DFT results

(11-20)-oriented ordered Ge0.75Si0.25 surface (#160), 8.0 Å film, hydrogen-capped by HSE06@PBE → electron affinity 3.1 eV
ordered CsPbBr1.5Cl1.5 (#69) by DFT (r2SCAN) → mean bond length at the Cl site for 2-fold coordination 2.833 angstrom
Al2NP (#166), neutral Al_P center, 28-atom cell by DFT (r2SCAN) → average outward displacement of the defect's nearest neighbors 0.103 angstrom, maximum displacement of a host atom from its unrelaxed position 0.274 angstrom
bct Sn (I4/mmm) by DFT-PBE (remark: doubtful) → V/N 28 Å³/atom [observed: volume = 29.51 Å³/atom (diffraction)]
ordered Sn0.5Ge0.5O2 (#14) by DFT-PBEsol → compression modulus 231 GPa
(0 1 0)-oriented baddeleyite-type HfO2 surface, 10.3 Å film by HSE06@PBE → VBM depth below vacuum 4.8 eV
(0 1 0)-oriented ScCu2InO4 surface (#12), 6.4 Å film by DFT (LDA) → electron affinity 3.9 eV
(0 0 1)-oriented rock-salt LaTe surface (#225), 13.0 Å film by DFT-PBE → mean nearest-neighbour distance 3.209 angstrom, height difference between the highest and lowest nuclei in the film 10.25 angstrom, closest atom–atom distance 3.150 angstrom
ordered Ta0.5Nb0.5WO4 (#35) by DFT-PBEsol → lattice parameter a 6.972 angstrom, unit-cell edge length b 6.989 angstrom, lattice parameter c 5.618 angstrom, crystallographic density Dx 9.335 g cm⁻³, mean nearest-neighbour distance 1.995 angstrom, closest atom–atom distance 1.938 angstrom
(10-10)-oriented MoAl5 surface (#182), 12.8 Å film by DFT-PBE → mean nearest-neighbour distance 2.700 angstrom, height difference between the highest and lowest nuclei in the film 11.39 angstrom, closest atom–atom distance 2.601 angstrom
MgSiN2 (#156) by PET-OMAD-S (machine-learned potential) → max. Γ phonon freq. (computed cell) 1030 cm-1
CaLa5 (C2/m), (010) surface, 7.5 Å film by DFT-PBEsol → D(E) averaged from about 0.2 eV below to about 0.2 eV above EF 1.738 states/eV per atom
Ba2Mn3As2O2 (#119), Te_As center, 1 in 8 by DFT (r2SCAN) (remark: doubtful: it includes the strain energy of another functional's geometry) → substitution energy E_sub 0.8 eV
CeIr3 (#166) by DFT (r2SCAN) → V/N 18 Å³/atom [observed: volume = 17.65 Å³/atom (diffraction)]
(10-10)-oriented wurtzite H4NF surface, 3.8 Å film by r2SCAN+D3(BJ) → VBM depth below vacuum 7.0 eV
(1 0 0)-oriented ordered CsCl0.2Br0.8 surface (#87), 5.6 Å film by PET-OMAD-S (machine-learned potential) → E_surf 0.1 J m⁻²
ordered Al0.75In0.25Sb (#215) by DFT-PBEsol → ΔH_mix relative to InSb (F-43m) and AlSb (F-43m) 5.542 meV atom⁻¹
MgZnO2 (Cm), Cu substituting for Zn (site 2 of 3), 1 in 9 by DFT-PBEsol → lattice parameter a 10.72 angstrom, unit-cell edge length b 3.241 angstrom, lattice parameter c 9.037 angstrom, average distance from the impurity site to the 4 nearest atoms 1.988 angstrom, change in cell volume per atom -0.157 %
cubic BaSnO3 (#221) by PET-OMat-S (machine-learned potential) → V/N 15 Å³/atom [observed: volume = 13.87 Å³/atom (diffraction)]
Cu2SeSO8 (Amm2) by DFT-PBEsol → crystallographic density Dx 4.426 g cm⁻³, mean nearest-neighbour distance 1.637 angstrom, lattice parameter a 6.479 angstrom, unit-cell edge length b 5.385 angstrom, lattice parameter c 7.873 angstrom, mean bond length at the Se site for 4-fold coordination 1.676 angstrom
LiCuO (I4/mmm), (110) surface, 18.1 Å film by DFT-PBE → mean nearest-neighbour distance 1.896 angstrom, height difference between the highest and lowest nuclei in the film 16.11 angstrom, closest atom–atom distance 1.847 angstrom
CaAgNiP2 (I-4m2) by DFT-PBEsol → enthalpy of formation -0.6 eV per atom
Fe2CoNiB2 (Fmm2) by DFT-PBEsol → V/N 9 Å³/atom
beta-V2O5 by optB88-vdW → theoretical band-gap energy 1.5 eV [observed: V2O5 (Pmmn): band gap = 2.1 eV]